{"compound": "yttrium orthoaluminate (YAlO3)", "space_group": "R3m", "method": "MACE-MPA-0 (machine-learned potential)", "volume [Å³/atom]": 10.3, "experiment": "YAlO3 (P63/mmc): volume = 12.34 Å³/atom (diffraction)"}
{"compound": "HfVSe4", "system": "ultrathin sheet, on the lattice of HfVS4", "method": "DFT-PBE", "density of states within about 0.2 eV of the Fermi level [states/eV per atom]": 0.467, "spin polarisation near the Fermi level [%]": 49.72, "largest spin moment on one atom [μB]": 1.045}
{"compound": "FeB-type titanium monosilicide", "space_group": "Pnma", "system": "+2.4% biaxial strain in the (001) plane", "method": "PET-OMat-S (machine-learned potential)", "energy relative to the unstrained cell [meV/atom]": 15.72, "mean in-plane stress, positive in tension [GPa]": 6.736}
{"compound": "KNaSi7", "space_group": "P3m1", "method": "PET-OMat-S (machine-learned potential)", "elastic constant C44 [GPa]": 20.08}